Simulation summary

Mg₂S₃TeZn₂ (R3m, rhombohedral), fixed Mg₂Cd₂S₃Te cell
functional: MACE-MPA-0+D3(BJ) (machine-learned potential)
c44: 15.97 GPa
Poisson's ratio (Voigt–Reuss–Hill average): 0.228
polycrystalline longitudinal elastic wave velocity vl: 4.066 km s⁻¹
polycrystalline shear wave velocity: 2.413 km s⁻¹
Debye temperature ΘD from the average sound velocity: 267.1 K

Mn-Fe-Zn compound Mn₂Fe₅Zn (I4/mmm, tetragonal)
functional: MACE-MPA-0 (machine-learned potential)
c44: 113.8 GPa
Poisson's ratio (Voigt–Reuss–Hill average): 0.294
polycrystalline longitudinal elastic wave velocity vl: 5.366 km s⁻¹
polycrystalline shear wave velocity: 2.897 km s⁻¹
Debye temperature ΘD from the average sound velocity: 425.7 K

Hg7S2Te5 (R3m)
functional: Stillinger-Weber (force field)
c44: 14.48 GPa
Poisson's ratio (Voigt–Reuss–Hill average): 0.350
polycrystalline longitudinal elastic wave velocity vl: 2.933 km s⁻¹
polycrystalline shear wave velocity: 1.409 km s⁻¹
Debye temperature ΘD from the average sound velocity: 150.2 K

CdAg3 (Pm-3m)
functional: vdW-DF-cx
c44: 57.70 GPa
Poisson's ratio (Voigt–Reuss–Hill average): 0.362
polycrystalline longitudinal elastic wave velocity vl: 3.775 km s⁻¹
polycrystalline shear wave velocity: 1.755 km s⁻¹
Debye temperature ΘD from the average sound velocity: 226.1 K

CdBeZn2S4 (I-42m)
functional: PET-OMat-S (machine-learned potential)
c44: 45.18 GPa
Poisson's ratio (Voigt–Reuss–Hill average): 0.291
polycrystalline longitudinal elastic wave velocity vl: 5.360 km s⁻¹
polycrystalline shear wave velocity: 2.909 km s⁻¹
Debye temperature ΘD from the average sound velocity: 357.2 K

C₂Cr₂Hf₃N₃ (I4mm, tetragonal)
functional: PET-OMat-S (machine-learned potential)
c44: 107.0 GPa
Poisson's ratio (Voigt–Reuss–Hill average): 0.255
polycrystalline longitudinal elastic wave velocity vl: 6.246 km s⁻¹
polycrystalline shear wave velocity: 3.583 km s⁻¹
Debye temperature ΘD from the average sound velocity: 531.8 K

Fe-Pb compound FePb₄ (P4/mcc, tetragonal), fixed FeSn₄ cell
functional: PET-OMat-S (machine-learned potential)
remark: doubtful: it relaxed to a cell whose proportions differ from the given one's by over 8%
c44: 26.40 GPa
Poisson's ratio (Voigt–Reuss–Hill average): 0.348
polycrystalline longitudinal elastic wave velocity vl: 3.014 km s⁻¹
polycrystalline shear wave velocity: 1.454 km s⁻¹
Debye temperature ΘD from the average sound velocity: 169.4 K

NbAs (niobium arsenide) (I4₁md, tetragonal)
functional: rev-vdW-DF2
c44: 84.20 GPa
Poisson's ratio (Voigt–Reuss–Hill average): 0.270
polycrystalline longitudinal elastic wave velocity vl: 5.971 km s⁻¹
polycrystalline shear wave velocity: 3.352 km s⁻¹
Debye temperature ΘD from the average sound velocity: 424.6 K
observed: Debye temperature = 450 K (Weyl semimetal phase, single crystal, calorimetric, thermal relaxation calorimetry)

Ta-Pt-Ga compound TaPt₆Ga (P4/mmm, tetragonal)
functional: PET-OMat-S (machine-learned potential)
c44: 86.41 GPa
Poisson's ratio (Voigt–Reuss–Hill average): 0.342
polycrystalline longitudinal elastic wave velocity vl: 4.192 km s⁻¹
polycrystalline shear wave velocity: 2.053 km s⁻¹
Debye temperature ΘD from the average sound velocity: 274.2 K

Al₅As₄Bi₂In (P3m1, trigonal), fixed InAl₅As₄Sb₂ cell
functional: PET-OMAD-S (machine-learned potential)
c44: 19.95 GPa
Poisson's ratio (Voigt–Reuss–Hill average): 0.340
polycrystalline longitudinal elastic wave velocity vl: 4.155 km s⁻¹
polycrystalline shear wave velocity: 2.046 km s⁻¹
Debye temperature ΘD from the average sound velocity: 232.0 K

PrSeCl (P4/nmm)
functional: PBEsol
c44: 30.10 GPa
largest on-site spin moment: 1.938 Bohr magnetons
Poisson's ratio (Voigt–Reuss–Hill average): 0.289
polycrystalline longitudinal elastic wave velocity vl: 4.374 km s⁻¹
polycrystalline shear wave velocity: 2.381 km s⁻¹
Debye temperature ΘD from the average sound velocity: 277.2 K

Co-Ni-Zn compound CoNi₂Zn (P4/mmm, tetragonal)
functional: PET-OMat-S (machine-learned potential)
c44: 89.68 GPa
Poisson's ratio (Voigt–Reuss–Hill average): 0.350